crystal	space group	experiment	method	E_form [eV per atom]
cubic KNaCaPb intermetallic	F-43m	-	r²SCAN	-0.34
monoclinic Na₆Ni₃Sn₇O₂₀ (sodium nickel tin oxide)	P2₁/m	-	r2SCAN+U	-1.82
Ba4Sb2B2Se9	P2/m	-	r2SCAN+rVV10	-1.24
K4MnPd3F12	P-1	-	HSE	-2.24
tetragonal NdAgAs₂ (neodymium silver arsenide)	P4/nmm	-	r²SCAN	-0.89
NbFe3Co4	Im-3m	-	r²SCAN	-0.06
orthorhombic Sr₂RuSi₃ (strontium ruthenium silicide)	Fmmm	-	GGA-PBE	-0.37
Ba2BiAcO6	F-43m	-	r²SCAN	-2.23
monoclinic Ca₂CoGe₂ (calcium cobalt germanide)	C2/m	-	r²SCAN	-0.53
rhombohedral Mg₂Ru₅Sn₃ intermetallic	R-3m	-	r²SCAN	-0.15
tetragonal KBa₃CuO₄ (potassium barium copper oxide)	I4mm	-	GGA-PBE	-2.00
monoclinic Cs₂Sb₄O₇	C2	-	r²SCAN	-1.47
tetragonal LuAg₂Si₂ (lutetium silver silicide)	I4/mmm	-	r²SCAN	-0.31
monoclinic RbTlO (rubidium thallium oxide)	C2/m	-	r2SCAN+rVV10	-1.11
orthorhombic Al₂SiO₄F₂	Pnma	formation enthalpy = -3084 kJ/mol (topaz, powder, 298.15 K, oxide-melt solution calorimetry with ancillary data)	r²SCAN	-3.43
trigonal Ba₃Ag₃Bi₂Sb (barium silver bismuth antimonide)	P3m1	-	HSE	-0.83